{"formula": "BaSi2", "sg": "P4332", "measured": "BaSi2 (P-3m1): volume = 25.20 Å³/atom (diffraction)", "xc": "GGA-PBE", "mean atomic volume [Å³ per atom]": 26}
{"formula": "Mg2ScAlO5", "sg": "P63/mmc", "xc": "DD-r2SCANH", "computed energy gap [eV]": 7.3}
{"formula": "RaRh2Ge2", "sg": "I4/mmm", "xc": "r2SCAN meta-GGA", "mean atomic volume [Å³ per atom]": 23}
{"formula": "BaRuP", "sg": "P4/nmm", "xc": "r2SCAN+rVV10", "computed energy gap [eV]": 0.0}
{"formula": "HfO2: monoclinic HfO2 with 1 Al added, and 1 Hf and 2 O removed, in charge state +1, structure 042237", "xc": "Our DFT code (PBEsol)", "ΔE vs. initial structure [eV]": 0.03}
{"formula": "BaB2O3(OH)2", "sg": "P2/c", "xc": "GW (G0W0 from r2SCAN)", "computed energy gap [eV]": 8.0}
{"formula": "BaBe2N2", "sg": "I4/mcm", "xc": "HSE06 hybrid DFT", "computed smallest direct band-gap energy Eg,dir [eV]": 2.40}
{"formula": "Ga-doped Ge (10^19.8 cm⁻³) grown at 600 °C", "xc": "VASP (PBEsol with hybrid band edges)", "common logarithm of the number of holes per cubic centimeter": 19.80, "log10 dopant solubility [cm^-3]": 20.39, "μ − μ_sat [eV]": -0.306}
{"formula": "C–Si in Al18Ga18N36", "xc": "VASP (PBE+U)", "level position in the gap, Et − E_VBM [eV]": 0.5826, "energy barrier for hole capture [eV]": 0.00832, "temperature of the DLTS peak [K]": 282, "coefficient of radiative electron capture [10⁻¹³ cm³/s]": 2.55}
{"formula": "Zr5SiSb3", "sg": "P63/mcm", "case": "spin polarization neglected", "xc": "r2SCAN meta-GGA", "E_form [eV atom⁻¹]": -0.9}
{"formula": "Cs2CdO2", "sg": "I4/mmm", "xc": "r2SCAN+rVV10", "mean atomic volume [Å³ per atom]": 27}
{"formula": "LiCaN", "sg": "Pnma", "xc": "HSE06 hybrid DFT", "computed smallest direct band-gap energy Eg,dir [eV]": 2.40}
{"formula": "Hg knock-out event in GaSb at −1% lattice strain", "xc": "PBEsol Born-Oppenheimer dynamics with relativistic knock-on kinematics", "minimum incident electron energy to displace an atom [keV]": 316}
{"formula": "alpha-Pt2Si", "case": "(213) surface", "xc": "r2SCAN meta-GGA", "surface energy σ [J/m2]": 1.5}
{"formula": "Mg2PdAg", "sg": "Fm-3m", "case": "(110) surface", "xc": "learned potential, on a structure that it relaxed and DFT didn't", "ΔE_C* (MLFF energy and relaxation, not DFT-relaxed) [eV]": 3.70, "CH3 adsorption energy from a machine learning potential (structure relaxed with that potential, not DFT) [eV]": 0.84, "MLIP adsorption energy of C relative to that of CH3 (MLIP-relaxed structure, no DFT relaxation) [eV]": 2.86}
{"formula": "Pb3(BO3)2", "sg": "C2/m", "xc": "vdW-DF3-opt2", "total magnetic moment per atom [μB per atom]": 0.0}
{"formula": "AcAgSi", "sg": "I41md", "xc": "r2SCAN meta-GGA", "mean atomic volume [Å³ per atom]": 26}
{"formula": "LiTlO2", "sg": "I41/amd", "xc": "r2SCAN meta-GGA", "calculated density [g/cc]": 8.46, "E_hull (compound itself excluded from the hull) [meV atom⁻¹]": 33, "atomization energy per atom [eV atom⁻¹]": 3.57}
{"formula": "KNa2BN2", "sg": "I4/mmm", "xc": "r2SCAN+rVV10", "E_form [eV atom⁻¹]": -0.7}
{"formula": "half-Heusler MgCuBi", "case": "(100) surface", "xc": "r2SCAN meta-GGA", "vacuum work function [eV]": 4.0}
{"formula": "SiO2: α-quartz with 1 C and 2 H added, in charge state +2, structure ea270c", "xc": "r2SCAN meta-GGA", "ΔE vs. initial structure [eV]": -0.30}
{"formula": "Ga3InAs4 (ε = +1.8%)", "xc": "HSE with spin-orbit coupling, exact exchange interpolated by composition", "intervalley separation from Γ to the lowest X or L valley [eV]": 0.597}
{"formula": "⅔ N + ⅓ CH3 on the C face of 3C-SiC(111) at −0.5% strain", "xc": "Our DFT code (r2SCAN)", "ionisation potential [eV]": 5.21, "vacuum level relative to the conduction band minimum [eV]": 3.53}
{"formula": "RbLuZnTe3", "sg": "Cmcm", "xc": "r2SCAN+rVV10", "E_form [eV atom⁻¹]": -1.2}